InGaAlN3 (Cc), -1.2% biaxial strain in the (100) plane | HSE06@PBE | calculated smallest direct gap 2.962 eV
c-Si | rSCAN | calculated smallest direct gap 2.709 eV; vs experimental value: smallest direct gap = 3.4 eV (diamond, approximate)
BiSbSe3, 2D form | r²SCAN+D4 | calculated smallest direct gap 1.280 eV
ordered Na0.5Li0.5NbO3 (R3, rhombohedral), (0001) biaxial strain, ε = -1.2% | DFT-PBEsol | calculated smallest direct gap 3.203 eV
ordered Mg0.5Zn0.5O (P3m1, trigonal), under biaxial strain of +1% in the (0001) plane, other dimensions fixed | HSE06@PBE | calculated smallest direct gap 3.246 eV; vs experimental value: Mg0.5Zn0.5O (alloy, P63mc): band gap = 4.5 eV (film)
zinc blende GaN | HSE06@PBE | calculated smallest direct gap 3.025 eV; vs experimental value: band gap = 3.3 eV (zincblende, 0 K)
ordered Ga0.75Al0.25P (Amm2, orthorhombic), at 1.5 GPa | PBE+D3 | calculated smallest direct gap 1.694 eV
InGaO3 (C2/m) | HSE06@PBE | calculated smallest direct gap 3.032 eV; vs experimental value: band gap = 3.3 eV (β-Ga2O3 type, approximate)